Computed values

Zn₅Hg₂Se₇ (R3m, no. 160) by hybrid DFT (HSE06) => V/N 24.8 Å³/atom
NbAs (I41md) by rSCAN => V/N 17.5 Å³/atom [experiment: volume = 17.39 Å³/atom (diffraction)]
CrNi6Sn (P4/mmm) by MS0 => density of states within about 0.2 eV of the Fermi energy 0.755 states/eV per atom, spin polarization near the Fermi level 7.18 %, maximum spin magnetic moment on a single atom 2.439 Bohr magnetons
8H-SiC (P63mc), -2.4% biaxial strain in the (11-20) plane by GFN1-xTB (tight binding) => harmonic average of the effective mass of holes over crystal directions 0.852 m0, strain energy per atom 18.85 meV per atom, average in-plane normal stress (+ tensile, − compressive) -11.40 GPa [experiment: unstrained SiC (phase not stated): hole mass = 1 m_e (mean value)]
HgZr₂Mo (P4/mmm, no. 123) by DFT (r2SCAN) => density of states within about 0.2 eV of the Fermi energy 0.763 states/eV per atom, mean Fermi speed 3.940 10⁵ m/s
CaAs (F-43m) by DFT (LDA) => heat of formation -0.22 eV atom⁻¹
HfAgZn2 (Fm-3m) by DFT-PBEsol => density of states within about 0.2 eV of the Fermi energy 0.455 states/eV per atom, mean Fermi speed 5.344 10⁵ m/s, G_H 41.30 GPa, Young's modulus (Voigt–Reuss–Hill average) 111.4 GPa, C11 151.6 GPa, C12 108.8 GPa
Mn₂MoN (R3m, no. 160), biaxial ε_∥ = +1%, (11-20) plane by DFT (r2SCAN) (remark: doubtful) => strain energy per atom 2.362 meV per atom, average in-plane normal stress (+ tensile, − compressive) 3.255 GPa
ZrSnSi4CGe5 (R3) by DFT-PBEsol => density 4.946 g/cm3, average nearest-neighbor distance ⟨d_NN⟩ 2.249 Å, lattice parameter along the a axis 5.936 Å, length of lattice vector c 23.02 Å, average distance from the Zr site to its 4 nearest neighbors 2.687 Å
Rb₂LaLuTe₄ (P2/m, no. 10) by HSEsol (remark: doubtful) => electron effective mass m* 0.45 m0
Ta₄Ir (I4/m, no. 87) by DFT-PBEsol => minimum optical phonon frequency ω_min at the Γ point (imaginary modes negative) 106.7 cm⁻¹
Os3Ge (P63/mmc) by DFT (LDA) => density of states within about 0.2 eV of the Fermi energy 1.072 states/eV per atom
L10 FePd (P4/mmm) by PET-OMat-S (machine-learned potential) => V/N 13.0 Å³/atom
LaHfSbO6 (P312), -0.5% biaxial strain in the (11-20) plane by PBEsol0 => computed minimum direct band gap 5.868 eV, median of the optical transition energies 11.48 eV
TiWNbC₃ (P3m1, no. 156) by WC (remark: doubtful: it includes the strain energy of another functional's geometry) => heat of formation -0.52 eV atom⁻¹
Zr₄AuIn₃ (P4/mmm, no. 123) by DFT (r2SCAN) => lattice parameter along the a axis 3.143 Å, length of lattice vector c 17.26 Å, density 8.826 g/cm3, average nearest-neighbor distance ⟨d_NN⟩ 3.078 Å
In₂Al₂SbAs₃ (P3m1, no. 156) by MACE-MPA-0 (machine-learned potential) => G_H 24.84 GPa, Young's modulus (Voigt–Reuss–Hill average) 64.72 GPa, C11 87.54 GPa, C12 42.47 GPa, C13 30.90 GPa, C33 109.0 GPa
Zn₈S₅Se₂Te (P3m1, no. 156), biaxial ε_∥ = +1.5%, (0001) plane by Stillinger-Weber (force field) => V/N 22.2 Å³/atom
BeNa2F4 (I-42m) by DFT (r2SCAN) (remark: doubtful) => V/N 12.0 Å³/atom [experiment: BeNa2F4 (P21/c): volume = 12.51 Å³/atom (diffraction)]
Mg₂CuGaSe₄ (I-4, no. 82) by r2SCAN+D3(BJ) => electron effective mass m* 0.18 m0
Ta₃Pb₃C₄Ge₂ (Pmm2, no. 25) by PET-OMAD-S (machine-learned potential) => V/N 19.4 Å³/atom
MnSi₆ (Cmcm, no. 63), in the MnAl₆ lattice by DFT-PBEsol => net magnetic moment μ 0.19 Bohr magnetons per atom
Sc₅Al₃ (I4/mcm, no. 140) by DFT-PBEsol => heat of formation -0.34 eV atom⁻¹
Ir₂Co₄PtGeSi₄ (I4mm, no. 107) by MACE-MPA-0 (machine-learned potential) => bulk modulus K 216 GPa
NiTi (P31m, no. 157), +1% uniaxial deformation along [0001] by EAM (force field) (remark: doubtful) => V/N 14.2 Å³/atom [experiment: unstrained NiTi (P21/m): volume = 13.68 Å³/atom (diffraction)]
rock-salt SnSe (Fm-3m), +1.5% biaxial strain in the (111) plane by revM06 => strain energy per atom 1.180 meV per atom, average in-plane normal stress (+ tensile, − compressive) 0.947 GPa
BeZn₃Se₄ (P-43m, no. 215), -3% uniaxial deformation along [001] by hybrid DFT (HSE06) => electron effective mass m* 0.16 m0
LiVRuSi (F-43m), on the lattice of LiTaRuSi by DFT-PBEsol => computed minimum direct band gap 0.820 eV
LiScRhPt (F-43m, no. 216), in the MgScRhPt lattice by PET-MAD-S 1.6 (machine-learned potential) => G_H 35.14 GPa, Young's modulus (Voigt–Reuss–Hill average) 92.91 GPa, C11 117.4 GPa, C12 71.80 GPa, C44 46.99 GPa, polycrystalline Poisson's ratio ν (Hill average) 0.322
TaSn₂ (P6₄22, no. 181) by PET-OMAD-S (machine-learned potential) => V/N 20.1 Å³/atom [experiment: TaSn2 (Fddd): volume = 22.04 Å³/atom (diffraction)]
HfFeAl₅ (P4/mmm, no. 123), biaxial ε_∥ = -3.6%, (110) plane by rMS-RPBEl => V/N 15.4 Å³/atom
SrAuBi (I4₁md, no. 109) by DFT (r2SCAN) => density 8.816 g/cm3, average nearest-neighbor distance ⟨d_NN⟩ 3.031 Å, lattice parameter along the a axis 4.682 Å, length of lattice vector c 16.96 Å, shortest distance between gold and a neighbouring atom 2.762 Å